DFT results

HSE03 predicts that AlB4N5 in R3m, no. 160 has a calculated smallest valence-to-conduction band gap at the same k-point of 5.261 eV. GW (G0W0@HSE06) gives Ba2CdB2O6 in C2/m (+1% uniaxial strain along [010]) a calculated smallest valence-to-conduction band gap at the same k-point of 5.896 eV. GW (G0W0@r²SCAN) gives β-Ga2O3 (+2% uniaxial strain parallel to [010]) a calculated smallest valence-to-conduction band gap at the same k-point of 4.454 eV. In experiments on unstrained Ga2O3 (β, C2/m), the smallest direct gap is 4.9 eV (ARPES). B3PW91 predicts that B6NP5 in Pmm2, no. 25 has a calculated smallest valence-to-conduction band gap at the same k-point of 2.261 eV. r2SCAN predicts that Ba2MgCdZn2Se6 in C2/m (-0.8% biaxial strain in the (010) plane) has a calculated smallest valence-to-conduction band gap at the same k-point of 2.362 eV. HSE06 predicts that Pb3Hg5S6Se2 in P3m1 (on the lattice of Cd3Hg5S6Se2) (remark: doubtful) has a calculated smallest valence-to-conduction band gap at the same k-point of 0.625 eV. r²SCAN+rVV10 gives Cl2Se2Th in C2/m, no. 12 (+3% (001) biaxial strain) a calculated smallest valence-to-conduction band gap at the same k-point of 1.321 eV. MS0 gives Ga2S2Te in I41md, no. 109 a calculated smallest valence-to-conduction band gap at the same k-point of 2.707 eV. PBEsol+D3(BJ) predicts that As2H2K3RbZn2 in Pm, no. 6 has a calculated smallest valence-to-conduction band gap at the same k-point of 1.663 eV. AM05 predicts that C3Si5 in I-42m, no. 121 (-1.5% uniaxial strain parallel to [001]) (remark: doubtful: the gap is so narrow that the bands may be crossed or inverted) has a calculated smallest valence-to-conduction band gap at the same k-point of 0.060 eV. HSE06+D3(BJ) predicts that InS in R3m (-2.4% biaxial strain in the (0001) plane) has a calculated smallest valence-to-conduction band gap at the same k-point of 2.169 eV. In the lab, unstrained InS (orthorhombic, Pnnm) shows a smallest direct gap of 2.58 eV (single crystal, 10 K, optical absorption). PBEsol0 predicts that AlGaIn2N4 in P3m1, no. 156 has a calculated smallest valence-to-conduction band gap at the same k-point of 2.167 eV. HSE06 gives Sn5SSe3Te in R3m a calculated smallest valence-to-conduction band gap at the same k-point of 0.346 eV. TASK predicts that AsInO8SbY in I-4m2, no. 119 has a calculated smallest valence-to-conduction band gap at the same k-point of 3.235 eV. r2SCAN predicts that geikielite (MgO3Ti) in R-3, no. 148 (-2.4% uniaxial strain parallel to [1-100]) has a calculated smallest valence-to-conduction band gap at the same k-point of 4.029 eV. Measurements on unstrained MgO3Ti (R-3) find a band gap of 3.7 eV (298 K). HISS predicts that GeO8SiSn2 in Cmm2, no. 35 has a calculated smallest valence-to-conduction band gap at the same k-point of 4.696 eV.